crystal, space group, case, observed, method, remark, result
InN, F-43m, +1.5% uniaxial strain along [110], unstrained InN (P63mc): volume = 15.39 Å³/atom (diffraction), PET-OMat-S (machine-learned potential), -, average volume per atom 16.2 Å³ per atom
GeSiN₂O, "Cm, #8", -3.6% equibiaxial strain in (001), -, AM05, -, average volume per atom 12.3 Å³ per atom
1T-titanium(IV) selenide, -, -1% equibiaxial strain in (0001), -, rev-vdW-DF2, -, softest optical mode frequency at q = 0 (negative if unstable) 138.6 cm⁻¹
GeSi5C5Sn, P3m1, +1% biaxial strain in the (0001) plane, -, PET-OMat-S (machine-learned potential), -, strain energy per atom 2.146 meV atom⁻¹; mean in-plane stress σ_∥ (positive = tensile) 2.738 GPa
dichromium tritelluride, "P3̄1c, #163", +1% equibiaxial strain in (0001), unstrained Cr2Te3 (P-31c): volume = 24.27 Å³/atom (diffraction), DFT (PBEsol), -, average volume per atom 23.9 Å³ per atom
zinc monosulfide, "P6₃mc, #186", +0.8% equibiaxial strain in (112̄0), "unstrained ZnS (16-layer polytype, P63mc): volume = 19.78 Å³/atom (diffraction)", DFT (PBEsol), -, average volume per atom 19.4 Å³ per atom
CaCuOS, "Cmcm, #63", -, -, WC, -, formation enthalpy -1.51 eV atom⁻¹
EuCu, "Pm3̄m, #221", -, -, DFT (PBE), doubtful, N(E) within ~0.2 eV of E_F 1.460 states/eV per atom; degree of spin polarisation around E_F 48.49 %
BaHgO₂, "R3̄m, #166", -, BaHgO2 (P6322): volume = 20.59 Å³/atom (diffraction), r²SCAN+rVV10, -, average volume per atom 23.4 Å³ per atom
hcp elemental iron, "P6₃/mmc, #194", -, Fe (Im-3m): volume = 11.78 Å³/atom (diffraction), DFT (PBEsol), -, average volume per atom 9.8 Å³ per atom
tungsten dinitride, "P6₃/mmc, #194", -, -, DFT (PBE), -, softest optical mode frequency at q = 0 (negative if unstable) 120.8 cm⁻¹; mean clamped-ion dielectric constant 14.04; polarization-averaged long-wavelength refractive index 3.747
InPbSe₂, "P4/mmm, #123", -, -, MACE-MPA-0 (machine-learned potential), -, "stiffness matrix element C44 12.02 GPa; Poisson's ratio (Hill) 0.327; aggregate compressional wave velocity V_P 3.160 km s⁻¹; speed of sound (shear waves, polycrystal) 1.602 km s⁻¹; Debye temperature (elastic) 175.7 K"
NaLaSn₂O₆, "I4̄2m, #121", -2% equibiaxial strain in (110), -, DFT (PBEsol), -, mean in-plane stress σ_∥ (positive = tensile) -6.657 GPa
MnP-type nickel monogermanide, -, +0.8% axial strain in the [100] direction, -, r2SCAN meta-GGA, -, N(E) within ~0.2 eV of E_F 0.296 states/eV per atom; strain energy per atom 0.444 meV atom⁻¹; uniaxial stress (tension positive) 1.382 GPa
Hg₃SeTe₂, "P3m1, #156", -, -, DFT (PBEsol), -, "ρ_calc 7.917 g/cm³; average nearest-neighbor distance ⟨d_NN⟩ 2.740 Å; lattice parameter a 4.526 Å; c-axis length 11.07 Å; ⟨d_NN⟩ (Hg site, 4-fold coordination) 2.771 Å"
Al₂SeS, "P6̄m2, #187", -, -, HSE06@PBE, -, computed band gap 2.02 eV
LiCaHGeO4, P21, -, -, DFT (PBEsol), -, average volume per atom 11.3 Å³ per atom
Mn₂RhGa, "P4/mmm, #123", -, -, DFT (PBEsol), -, net spin moment 1.88 Bohr magnetons per atom
FeCoPtNi, "Pmmm, #47", -, -, DFT (PBE), -, lattice parameter a 3.642 Å; unit-cell edge length b 3.664 Å; c-axis length 3.748 Å; ρ_calc 12.24 g/cm³; average nearest-neighbor distance ⟨d_NN⟩ 2.583 Å; shortest Co–neighbor distance in the first coordination shell 2.583 Å
In, Im-3m, -, -, r2SCAN meta-GGA, -, N(E) within ~0.2 eV of E_F 0.441 states/eV per atom; mean Fermi velocity ⟨v_F⟩ 15.82 10⁵ m/s; stiffness matrix element C11 37.22 GPa; stiffness matrix element C12 42.09 GPa; stiffness matrix element C44 6.50 GPa
Ta₂CN, "Pmmm, #47", "ordered, space group P4/mmm", -, DFT (PBE), -, N(E) within ~0.4 eV of E_F 0.383 states/eV per atom; configurational energy (Pmmm ordering taken as zero) 4.966 meV atom⁻¹
Zn2SSe, P-4m2, +1.6% biaxial strain in the (110) plane, -, revPBE+D3, -, softest optical mode frequency at q = 0 (negative if unstable) 42.07 cm⁻¹
CuZn, "R3̄m, #166", +0.75% equibiaxial strain in (0001), -, DFT (PBEsol), -, N(E) within ~0.2 eV of E_F 0.276 states/eV per atom; mean in-plane stress σ_∥ (positive = tensile) 1.909 GPa
Mg3ZnO4, Pm-3m, -, -, revPBE+U, -, computed band gap 3.05 eV
Mg₂ZrSnS₆, "R3, #146", -, -, DFT (PBE), -, conduction-band effective mass 0.38 m_e
indium(II) telluride, -, "2D sheet, with the lattice vectors of InSe", -, DFT (PBEsol), -, electron affinity χ 3.74 eV
MnFeCoPd, "Pmm2, #25", with the lattice vectors of MnFeCoNi, -, DFT (PBEsol), -, "average nearest-neighbor distance ⟨d_NN⟩ 2.338 Å; ⟨d_NN⟩ (Pd site, 12-fold coordination) 2.510 Å"
NiCu, "Pm3̄m, #221", -, -, DFT (PBE), -, net spin moment 0.08 Bohr magnetons per atom
LiAuTa₂O₆, "R3, #146", -, -, DFT (PBEsol), doubtful, conduction-band effective mass 1.31 m_e
Li₂TaNbO₆, "R3̄, #148", -2% equibiaxial strain in (0001), -, PBE0@PBE, "doubtful: the step to a band edge, which was taken from another method's bands, may not hold here", computed band gap 5.52 eV
alpha-quartz silicon(IV) oxide, "P3₂21, #154", -, "SiO2 (P42/mnm): optical gap = 8.75 eV (single crystal, 290 K, optical absorption threshold)", DFT (PBEsol), -, computed min. direct gap 5.991 eV
ThFe2, Fd-3m, at 9 GPa, -, DFT (PBEsol), -, net spin moment 0.82 Bohr magnetons per atom